1. orthorhombic Ca2Rh4NiB4 (Fmmm), zirconium-on-calcium substitution, 1 out of 8: TM (remark: doubtful: it includes the strain energy of another functional's geometry) substitutional energy 0.11 eV
2. monoclinic Ca2Bi3 (C2/m): HSE06 calculated band gap E_g 0.00 eV
3. TaIrCo6 (P4/mmm), neutral Co vacancy (next to 8 Co and 4 Ir), 32-atom cell: r2SCAN near-Fermi-level density of states (DOS, window half-width ≈ 0.4 eV) 0.856 states/eV per atom, spin polarisation near the Fermi level -50.56 %, M_tot per cell 35.05 μ_B, largest on-site spin moment 1.883 μ_B
4. La6GaSb2, thin film exposing the (10-10) face, thickness ≈ 15 Å, indices referred to the ordered cell: PBEsol WF 2.94 eV
5. In3Al2AsSb4 (C2), (100) surface, 14.9 Å film: HISS calculated E_g (direct) 1.430 eV
6. AsAgSe2 (R-3m): PET-OMat-S (machine-learned potential) mean atomic volume 21.8 Å³/atom [experimental value: volume 22.54 Å³/atom (diffraction)]
7. Hf4Ni4Al2SbAs (I-4): DSH calculated band gap E_g 0.31 eV
8. orthorhombic MnBiSe2Br (Pnma), (001) surface, 12.7 Å thick film: HSE06 (remark: not the ground state) electron affinity χ 3.82 eV
9. monoclinic Ca3Ni2Sn4 (C2/m): HSE06 calculated band gap E_g 0.00 eV
10. orthorhombic Nb4Ni3Pt (Fmm2): PET-OMat-S (machine-learned potential) frequency of the highest optical mode at Γ in the computed cell 259.4 cm^-1
11. Mg3HgZn2Te6 (P3m1): HSE06 calculated largest spacing between adjacent energy levels near the Fermi level 1.527 eV, calculated ε(lowest unoccupied) − ε(highest occupied) 1.527 eV
12. monoclinic YRh2PtB (P2/m): r2SCAN+SOC near-Fermi-level density of states (DOS, window half-width ≈ 0.4 eV) 0.130 states/eV per atom
13. wolframite-type InVO4 (P2/c), phosphorus-on-oxygen substitution (2-fold site), 12.5% P-doped: mBJ (remark: doubtful) calculated largest spacing between adjacent energy levels near the Fermi level 1.087 eV
14. tetragonal Rh5InAl4 (P4/mmm), thallium-on-aluminum substitution (site 1 of 2), 1 out of 16: rev-vdW-DF2 (remark: doubtful: it includes the strain energy of another functional's geometry) substitutional energy 3.47 eV
15. trigonal KV2Cl6 (P-31m): HSE06 calculated band gap E_g 0.00 eV
16. PtPd2Al (I4/mcm), (101) surface, 11.1 Å film: r2SCAN near-Fermi-level density of states (DOS, window half-width ≈ 0.2 eV) 0.552 states/eV per atom
17. monoclinic MgCu2SiSSe3 (Cm): PET-OMat-S+D3(BJ) (machine-learned potential) Hill-averaged shear modulus G_H 24.62 GPa, Young's modulus E in the Hill approximation 66.26 GPa, polycrystalline Poisson's ratio ν (Hill average) 0.346, longitudinal acoustic velocity (polycrystalline average) 4.810 km/s, polycrystalline transverse sound velocity 2.336 km/s, Debye temperature derived from elastic moduli 284.9 K
18. hexagonal HfZrPd4In2 (P-6m2): rev-vdW-DF2 (remark: doubtful: it includes the strain energy of another functional's geometry) ΔE_f -0.60 eV atom⁻¹
19. rhombohedral GaAl2BAs4 (R3m): LDA calculated largest spacing between adjacent energy levels near the Fermi level 0.231 eV, calculated ε(lowest unoccupied) − ε(highest occupied) 0.231 eV
20. tetragonal VNi14Ga (P4/mmm), neutral nickel vacancy (site 3 of 5), 32-atom cell, μ_i = μ_i(pure element): PBEsol defect formation enthalpy ΔH_f 1.92 eV
21. orthorhombic PbAt2 (Cmc2_1): r2SCAN+rVV10 calculated band gap E_g 1.85 eV
22. monoclinic Hf2TiCrC4 (C2/m), (010) surface, 6.3 Å thick film: HSE12s net spin moment 0.20 μB/atom
23. tetragonal RuPt (P4/nmm), (110) surface, 7.6 Å thick film: HSE06 WF 5.32 eV
24. LiNbO2 (P63/mmc), Ag substituting for Nb, 1 in 8: r2SCAN+rVV10 M_tot per cell 2 μ_B, largest on-site spin moment 0.276 μ_B
25. monoclinic InGaAl3P5 (Cm): r2SCANh calculated largest spacing between adjacent energy levels near the Fermi level 1.953 eV, calculated ε(lowest unoccupied) − ε(highest occupied) 1.953 eV
26. Ti3Se5 (P-1), P substituting for Se (site 3 of 5), 1 in 20: BEEF-vdW near-Fermi-level density of states (DOS, window half-width ≈ 0.4 eV) 0.633 states/eV per atom
27. hexagonal Sc3CoIn (P6_3/mmc), (10-10) surface, 11.8 Å thick film: PBEsol WF 3.43 eV
28. Al2MoO6 (P42/mnm), (100) surface, 9.0 Å film: MS1 electron affinity χ 6.49 eV
29. Ca2Zn3Ga4Sn (P-4m2): BLYP near-Fermi-level density of states (DOS, window half-width ≈ 0.4 eV) 0.265 states/eV per atom
30. tetragonal In2GaAl2Sb5 (I-4m2), (100) surface, 4.5 Å thick film: PBEsol E_vac − E_VBM 4.84 eV
31. tetragonal Y5Te (P4/mmm): r2SCAN near-Fermi-level density of states (DOS, window half-width ≈ 0.2 eV) 1.479 states/eV per atom
32. ZrSn2Se3Te3 (Cm): r2SCAN+D3(BJ) mean atomic volume 28.7 Å³/atom